Simulation summary

r²SCAN gives HfTi2O6 (Pbcn) a volume per atom of 10.5 A^3/atom.
Measurements on Pt (Fm-3m) find a volume of 15.08 Å³/atom (diffraction). r2SCAN+rVV10 gives face-centered cubic Pt (nonmagnetic calculation) a volume per atom of 15.1 A^3/atom.
r²SCAN gives Ge2B2O7 (P-1) a volume per atom of 9.0 A^3/atom.
r2SCAN+rVV10 gives Ba2Sr2BiSbTe (I2_12_12_1) a volume per atom of 38.5 A^3/atom.
r2SCAN+U predicts that KSr2Ti2OsO9 (P-3m1) has a volume per atom of 12.0 A^3/atom.
r2SCAN+rVV10 gives Hf2TeO6 (P2_1/c) a volume per atom of 12.5 A^3/atom.
r2SCAN+U predicts that HfV2O5 (Cc) has a volume per atom of 10.8 A^3/atom.
r²SCAN gives Sr2RuNbO6 (P6_3/mmc) a volume per atom of 12.8 A^3/atom.
r2SCAN+rVV10 gives ZnP (P42/mnm) (no spin) a volume per atom of 18.6 A^3/atom.
r²SCAN gives AlGe3N5 (C2/m) a volume per atom of 11.9 A^3/atom.
r²SCAN predicts that Ca3SnO4 (P21/m) has a volume per atom of 15.5 A^3/atom.
r2SCAN+rVV10 predicts that Cu3AgPO2 (P1) has a volume per atom of 12.8 A^3/atom.
r2SCAN+rVV10 gives HfZnP (R-3m) a volume per atom of 17.3 A^3/atom.
r2SCAN+rVV10 predicts that PbTiO4 (Pbca) has a volume per atom of 12.0 A^3/atom.
r2SCAN+U predicts that BeMn2F6 (C2/c) has a volume per atom of 11.9 A^3/atom.
r²SCAN predicts that MgMnN2 (Pnma) has a volume per atom of 10.7 A^3/atom.
r2SCAN+rVV10 predicts that ZrW2O7 (P-1) has a volume per atom of 11.8 A^3/atom.
r²SCAN predicts that Mg2AuF6 (P4_2/mnm) has a volume per atom of 12.3 A^3/atom.
r2SCAN+rVV10 gives SbI2Cl (P-1) a volume per atom of 38.6 A^3/atom.
r²SCAN gives Mn2PdGa (P4/nmm) a volume per atom of 14.5 A^3/atom.
r²SCAN gives ReRuIr2 (P-6m2) a volume per atom of 14.1 A^3/atom.
r²SCAN predicts that Ba3SrO3 (R3m) has a volume per atom of 24.7 A^3/atom.
r²SCAN gives Cr3TaSe8 (P6_3/mmc) a volume per atom of 22.2 A^3/atom.
r2SCAN+rVV10 gives FeSc2RuTe6 (R-3) a volume per atom of 25.6 A^3/atom.